According to PBE+D3(BJ), a two-dimensional (2D) nanosheet of ZrSSe (bilayer, 180° twist, S on top of Se) has a cell length a of 3.697 angstrom, a mean distance to the closest neighbouring atom of 2.601 angstrom, an out-of-plane distance between the outermost atoms of 9.518 angstrom and a distance between the centres of the two layers of 6.466 angstrom.
According to PET-OMat-S (machine-learned potential), Ti4Ta2AlCrC4 (space group No. 164) ((2+2) SL) has a ΔEf of -0.63 eV atom⁻¹.
At the r²SCAN level, NaAgCl2 (space group No. 123) ((1+1) SL) shows a calculated VBM–CBM gap of 1.93 eV.
At the r²SCAN+D3(BJ) level, SnPbCSi (space group No. 6) ((2+2) SL) (remark: doubtful: it includes the strain energy of another functional's geometry) shows a ΔEf of 0.87 eV atom⁻¹.
Measurements on InSb (F-43m) find a volume of 33.98 Å³/atom (diffraction). According to PBEsol, wurtzite InSb (space group No. 186) has a mean atomic volume of 34.7 Å³ per atom.
According to PBE, NaAlS2 (space group P3m1) has a mean atomic volume of 23.8 Å³ per atom.
According to PBE+D3(BJ), a two-dimensional (2D) nanosheet of CaCl2 has an E_vac − E_CBM of 2.45 eV.
In experiments on HfSiO4 (hafnon, zircon type, I41/amd), the density is 7 g/cm³. According to PBE, HfSiO4 (space group No. 14) has a crystal density of 7.258 g cm⁻³, a mean distance to the closest neighbouring atom of 1.847 angstrom, a cell length a of 5.370 angstrom, a b-axis length of 4.610 angstrom, a lattice parameter c of 5.356 angstrom and a cell angle beta (conventional cell) of 111.0 deg.
According to r²SCAN, Mo6AlIr (space group Pm-3) (1 + 1 superlattice) (remark: doubtful) has a D(E) averaged from about 0.4 eV below to about 0.4 eV above EF of 0.797 states/eV per atom.
According to PBE+D3(BJ), a two-dimensional (2D) nanosheet of GaS (2L, parallel, top-layer S over bottom-layer Ga) has a calculated VBM–CBM gap of 2.08 eV.
At the GLLB-SC level, WMoSe2S2 (space group No. 187) ((4+4) SL) shows a mh* (harmonic average over directions) of 0.841 mₑ.
At the PBEsol+D3(BJ) level, MgSn2Br6 (space group No. 162) shows an average electron effective mass of 0.33 mₑ.
At the PBEsol level, Pb2Sn2Se2TeS (space group No. 123) ((1+1) SL) shows a crystal density of 7.172 g cm⁻³, a mean distance to the closest neighbouring atom of 2.961 angstrom, a cell length a of 4.303 angstrom, a lattice parameter c of 12.12 angstrom, an average distance d_avg from Te to the 6 nearest atoms of 3.090 angstrom and an average distance d_avg from S to the 6 nearest atoms of 2.987 angstrom.
According to revPBE, RuPtNi2Si2Ge2 (space group No. 6) ((1+1) SL) (remark: doubtful: it relaxed to a cell whose proportions differ from the given one's by over 8%) has a ΔEf of -0.37 eV atom⁻¹.
According to LDA, CeCuZnP2 (space group No. 156) has a calculated VBM–CBM gap of 0.00 eV.
At the PBE+D3(BJ) level, a two-dimensional (2D) nanosheet of Bi2Se3 (bilayer, 180° twist, Se on top of Bi) shows a cell length a of 4.122 angstrom, a mean distance to the closest neighbouring atom of 2.899 angstrom, an out-of-plane distance between the outermost atoms of 16.68 angstrom and a distance between the centres of the two layers of 9.655 angstrom.
At the HSEsol level, a sheet of ZrS2 (two layers, turned 180°, S over S) shows an E_vac − E_CBM of 5.28 eV.
At the SevenNet-l3i5 (machine-learned potential) level, HfV2TiSi8 (space group No. 38) shows a ΔEf of -0.47 eV atom⁻¹.
At the PBEsol level, Ge3Sn (space group P3m1) shows a ΔEf of 0.06 eV atom⁻¹.
At the PET-OMAD-S (machine-learned potential) level, NaLiNb2O6 (space group No. 146) ((1+1) SL) shows a mean atomic volume of 11.4 Å³ per atom.
At the rigid-ion Morse (force field) level, BaSrZrTiO6 (space group Pm) (1 + 1 superlattice) (remark: doubtful) shows an elastic-constant Debye temperature TD of 585.3 K.
At the PBEsol level, C15 HfV2 (space group No. 227) shows a ΔEf of 0.03 eV atom⁻¹.
According to PBE+D3(BJ), a two-dimensional (2D) nanosheet of WSSe (2L, parallel, top-layer S over bottom-layer Se) has a calculated VBM–CBM gap of 1.09 eV.
According to LAK, In2Al2AsPSb2 (space group Pmm2) (1 + 1 superlattice) has a calculated VBM–CBM gap of 0.73 eV.
According to PBE+D3(BJ), a two-dimensional (2D) nanosheet of InGaS2 (bilayer, 180° twist, S on top of S) (remark: doubtful) has an E_vac − E_CBM of 4.87 eV.
According to PBE, Fe2MnCoB4 (space group Pm) (2 + 2 superlattice) has an average distance d_avg from Co to the 7 nearest atoms of 2.120 angstrom and an average distance d_avg from Mn to the 7 nearest atoms of 2.167 angstrom.
According to WC, SrCaScReO6 (space group No. 216) ((1+1) SL) (remark: doubtful) has a spin polarization near EF of 14.07 % and a largest local spin magnetic moment μ_spin of 0.326 μ_B.
According to PBEsol, a sheet of TaS2 has a D(E) averaged from about 0.2 eV below to about 0.2 eV above EF of 0.742 states/eV per atom.
At the rev-vdW-DF2 level, a sheet of CrPCl (two layers, parallel, P over Cl) (remark: doubtful) shows a work function Φ of 6.37 eV.
At the PBE+D3(BJ) level, a sheet of PtTe2 (two layers, turned 180°, Te over Te) shows an E_vac − E_CBM of 4.21 eV.
According to HSE06@PBE, a two-dimensional (2D) nanosheet of PtSe2 (bilayer, parallel stacking, Se above subsurface Se) has an ionisation energy of 5.04 eV.
According to LDA, TaWSi2C4 (space group No. 17) ((2+2) SL) (remark: doubtful: it includes the strain energy of another functional's geometry) has a ΔEf of 0.30 eV atom⁻¹.